Calculated properties

Formula; Symmetry; Case; Functional; Remark; Result; measured
NiCu; P63/mmc; -; SevenNet-l3i5 (machine-learned potential); -; E_form 0.0 eV/atom; -
WMoO6; P4cc; -1.5% biaxial strain in the (100) plane, other dimensions held; r2SCAN; -; lowest ω_opt(Γ) (< 0 if imaginary) -181.7 cm^-1; -
La2PN; P4/mmm; -; PBE; -; computed band gap 0.0 eV; -
SnSi5 (tin silicide); I-4m2; with the lattice vectors of GeSi5; PBEsol; without LO-TO splitting; highest-frequency Γ mode without LO–TO splitting 522 cm^-1; -
AuHgGe8 (gold mercury germanide); C222; -; AM05; -; E_form 0.1 eV/atom; -
antifluorite Mg2Sn; Fm-3m; at 6 GPa; PET-OMat-S (machine-learned potential); -; volume 23 Å^3/atom; Mg2Sn (Fm-3m) at ambient pressure: volume 25.73 Å³/atom (diffraction)
MoMnN (molybdenum manganese nitride); F222; -; PBE; -; "average DOS within approximately ±0.4 eV of the Fermi level 0.627 states/eV per atom; spin polarization near the Fermi level 18.75 %; largest local magnetic moment (spin contribution) 2.489 μ_B"; -
SnGe3O8; P2; -; PBEsol; -; static k value 15; -
barium titanate; Amm2; -; PET-MAD-S 1.6 (machine-learned potential); -; volume 13 Å^3/atom; volume 12.85 Å³/atom (diffraction)
ScBiFe2O6; R3; spins alternating (0001) planes; LAK; -; magnetization M 0.0 Bohr magnetons per atom; -
Na2PdC2 (sodium palladium carbide); P-3m1; -; PBE; doubtful: the cell isn't fully relaxed; volume 19 Å^3/atom; -
Pb2NbSnO6 (lead niobium tin oxide); Pmm2; -; PBE; -; volume 16 Å^3/atom; -
MgZnO2 (magnesium zinc oxide); R3m; -; PET-OMAD-S (machine-learned potential); -; volume 12 Å^3/atom; -
WMoSe6; P4mm; -; PBEsol; -; volume 33 Å^3/atom; -
Au5Sb (gold antimonide); R32; -; PW91; -; computed band gap 0.0 eV; -
WSSe; P-6m2; -0.8% (0001) biaxial strain; PBE+D3(BJ); -; computed band gap 0.6 eV; WSSe (P3m1): optical gap 1.89 eV (film, 1 layer, 4 K, reflectance contrast and photoluminescence)
sodium hexafluoroindate; Fm-3m; -; r2SCAN; -; computed band gap 5.7 eV; -
Sc2InAlN4; R3m; R3m order with 20% unlike pairs; PBE; -; relative energy vs. the R-3m ordering with 40% heteroatomic pairs -11.78 meV per atom; -
Si7C; P3m1; with the lattice vectors of Ge7C; TPSS; -; average DOS within approximately ±0.2 eV of the Fermi level 0.061 states/eV per atom; -
indium disilicate; C2/m; with the lattice vectors of In2Ge2O7; PBE0@PBE; -; computed direct gap Eg,dir 4.398 eV; -
Ti3Mo3Al2C4 (titanium molybdenum aluminum carbide); P3m1; external pressure of 10 GPa; LAK; -; average DOS within approximately ±0.4 eV of the Fermi level 0.375 states/eV per atom; -
α-Ga2O3; R-3c; +2% uniaxial strain along [0001], other dimensions held; GLLB-SC; -; computed direct gap Eg,dir 4.812 eV; unstrained Ga2O3 (α (corundum), R-3c): smallest direct gap 5.3 eV
InGa6AlN8 (indium gallium aluminum nitride); Cm; uniaxial [100] strain of -1.5%; PBEsol+D3(BJ); -; electron band mass 0.17 m_0; -
NaMnRuO4 (sodium manganese ruthenium oxide); P4322; -; PBE+U; -; largest local magnetic moment (spin contribution) 4.420 μ_B; -